crystal; symmetry; system; functional; result; experiment
Pt3Ta; Pmmn; -; r2SCAN+rVV10; magnetic moment 0.00 μB/atom; -
CeCo12B6; R-3m; -; PBEsol, at 300 K with vibrations; PBEsol volume at 300 K including vibrational effects 9.70 A^3/atom; -
BiCdO2Br; I4mm; -; r2SCAN+D3; D_calc 7.66 g/cm3; -
AlLu3; P-62m; -; DFT-PBE; E_f -0.10 eV/atom; -
Be7SiN6; Pmn21; -; DFT (r2SCAN); "optical dielectric constant 4.38; minimum optical vibrational frequency 158 cm-1; ω_max(Γ) with LO–TO splitting 1127 cm-1; wavenumber span over which the real part of the dielectric function ε_1 is negative, within 770 to 1250 cm⁻¹ 134 cm-1"; -
B2Co2Sm; I4/mmm; -; PBEsol, harmonic; "maximum phonon frequency (PBEsol) 633 cm-1; GGA-PBEsol frequency of the leading phonon instability (negative, 0 if absent) 0 cm-1; PBEsol frequency of the lowest zone-center optical mode (imaginary given as negative) 139 cm-1"; -
Hg3SbF6; P-3m1; -; r2SCAN+rVV10; E_f -1.79 eV/atom; -
beta-O9P2Zr2; -; -; DFT (r2SCAN); "D_calc 3.73 g/cm3; decomposition energy ΔE_d (compound minus competing phases) -26 meV per atom; atomization energy per atom 6.45 eV/atom"; -
GaMgPt; F-43m; wavelength: 633, thickness: 10; DFT-PBEsol; "lowest plasma energy ħω_p over all polarisations 7.21 eV; reflectance R at λ = 633 nm 83 %; negative of the ratio of the real to the imaginary part of the permittivity at 633 nm 2.13; lightness index L* 89; redness (a*) 1; CIELAB b* 13"; -
CuMgSn; F-43m; -; DFT (r2SCAN); average volume per atom 21.4 A^3/atom; volume = 20.09 Å³/atom (diffraction)
CaCuF4; I4/mcm; -; PBEsol+U, of the electrons alone, at long wavelengths; "birefringence Δn 0.040; index of refraction 1.596"; -
C2F3HgO2; P-1; -; hybrid DFT (HSE06); calculated minimum vertical gap between the valence and conduction bands 4.94 eV; -